## Bi2Se3, isolated sheet, +3% biaxial strain in its plane
DFT (PBE) results
ionization potential: 6.09 eV

## CSi3 [P-4m2, No. 115], at 9 GPa
GFN1-xTB (tight binding) results
N(EF): 0.116 states/eV per atom

## LuBiAl2O6 [P4/mmm, No. 123]
HSE06 hybrid DFT results
calculated bandgap: 3.95 eV

## PtSSe, isolated sheet
HSE03 results
remark: doubtful
EA: 4.69 eV

## Hf2Rh3Zn3 [P4mm, No. 99]
PET-OMAD-S (machine-learned potential) results
elastic stiffness constant C44: 60.66 GPa

## CdSnP2 [P3m1, No. 156], +1% uniaxial strain along [11-20]
DFT (PBEsol) results
density of states within about 0.2 eV of the Fermi energy: 0.165 states/eV per atom
avg. Fermi velocity vF: 2.901 10⁵ m/s
strain energy per atom: 0.342 meV/atom
uniaxial stress (tension positive): 0.506 GPa

## MgO
PBE+D3(BJ) results
atomic volume: 9.3 Å3/atom
measured: volume 9.34 Å³/atom (diffraction)

## Fe3CoNi2 [Pmmm, No. 47], at 2.5 GPa
CHGNet 0.3.0 (machine-learned potential) results
atomic volume: 10.9 Å3/atom

## TiCrC2 [R-3m, No. 166]
r2SCAN meta-GGA results
density of states within about 0.2 eV of the Fermi energy: 0.431 states/eV per atom
avg. Fermi velocity vF: 3.165 10⁵ m/s

## ReTe2 [Pa-3]
TPSS results
remark: doubtful
density of states within about 0.4 eV of the Fermi energy: 1.012 states/eV per atom

## Ge2Si [P3m1, No. 156]
PET-OMat-S (machine-learned potential) results
lowest zone-center optical phonon frequency (negative if imaginary): 63.13 1/cm

## MgCdZnTe3 [P3m1, No. 156]
r2SCAN meta-GGA results
remark: without LO-TO splitting
highest Γ-point phonon frequency: 268 1/cm

## SrSe2 [I4/mcm, No. 140]
HSE06@PBE results
calculated bandgap: 1.37 eV

## SnGeSSe3 [Pm, No. 6], +1.6% biaxial strain in the (001) plane
PBE+D3(BJ) results
strain energy per atom: 4.144 meV/atom
average of the two in-plane principal stresses (tension taken as positive): 1.770 GPa

## Fe2Co3Ni3 [Fmmm]
PET-OMat-S (machine-learned potential) results
lowest zone-center optical phonon frequency (negative if imaginary): 110.7 1/cm

## Hg3CdS2Te2 [P4/mmm, No. 123], on the lattice of Pb3CdS2Te2
DFT (PBE) results
density of states within about 0.2 eV of the Fermi energy: 0.649 states/eV per atom